Simulation summary

crystal & space group & case & functional & remark & result & expt. \\
\hline
MgSnN2 & P3m1 & (11-20) surface, 5.2 Å film & HSE03 & - & calculated band gap 0.9 eV & bulk MgSnN2 (alloy, Fm-3m): band gap = 2.3 eV \\
Mg7SeTe6 & R-3m & neutral Te vacancy (site 2 of 3), 42-atom cell, from the pure elements & PET-OMat-S (machine-learned potential) & - & formation energy 2.7 eV & - \\
GdScSi2 & Amm2 & - & r2SCAN meta-GGA & - & density of states within about 0.4 eV of the Fermi level 0.512 states/eV per atom; spin polarisation near the Fermi level -4.08 %; largest spin moment on one atom 7.121 μB & - \\
trigonal Sn$_2$AuPd$_2$ & #156 & In dopant on a Sn site (6-fold site), site fraction 1/12 & GGA-PBE & doubtful & density of states within about 0.4 eV of the Fermi level 0.326 states/eV per atom & - \\
InLiS$_2$ & - & thin film exposing the (11$\bar{2}$0) face, around 8 Å in thickness, indices relative to the ordered structure's axes, outermost S exchanged for O & GGA-PBEsol & - & ionization energy 5.8 eV & - \\
monoclinic Nb$_2$HfC$_3$(100) surface & #12 & film 9.6 angstroms in thickness & PET-OMAD-S (machine-learned potential) & - & surface energy 3.4 J/m² & - \\
trigonal ordered In$_{0.5}$Ga$_{0.5}$Sb(11$\bar{2}$0) surface & #156 & film 4.5 angstroms in thickness & HSEsol & - & electron affinity 3.7 eV & - \\
orthorhombic FeNi(001) surface & #66 & film 6.2 angstroms in thickness & RPBE & - & magnetic moment 1.8 μB per atom & - \\
orthorhombic Al$_2$W(100) surface & #65 & film 7.3 angstroms in thickness & optB88-vdW & doubtful: it includes the strain energy of another functional's geometry & surface energy 1.8 J/m² & - \\
Ti2AlAs & Imm2 & (100) surface, 5.1 Å film & MACE-MPA-0 (machine-learned potential) & - & surface energy 1.3 J/m² & - \\
trigonal Al$_2$GaAsSb$_2$(11$\bar{2}$0) surface & #156 & film 4.3 angstroms in thickness & revPBE & - & ionization energy 5.1 eV & - \\
orthorhombic Ga$_3$PAs$_2$(100) surface & #44 & film 3.9 angstroms in thickness & GGA-PBE & doubtful: it includes the strain energy of another functional's geometry & surface energy 0.5 J/m² & - \\
tetragonal BSbO$_4$(100) surface & #82 & film 4.8 angstroms in thickness & rSCAN & doubtful: it includes the strain energy of another functional's geometry & surface energy 1.2 J/m² & - \\
α-Al$_2$O$_3$(0001) surface & #167 & film 6.6 angstroms in thickness & MACE-MPA-0 (machine-learned potential) & - & surface energy 1.4 J/m² & Al2O3 (R-3c): mean surface energy = 1 J/m² (from equilibrium with liquid nickel, sessile drop) \\
trigonal Pb$_3$GeSn$_2$(11$\bar{2}$0) surface & #156 & film 7.1 angstroms in thickness & GGA-PBE & - & mean distance to the nearest neighbour 2.910 Å; distance between the film's outermost nuclei 5.715 Å; shortest distance between two atoms 2.788 Å & - \\
orthorhombic ZrBaGe$_2$(100) surface & #31 & film 5.8 angstroms in thickness & GGA-PBE & doubtful: it includes the strain energy of another functional's geometry & surface energy 0.5 J/m² & - \\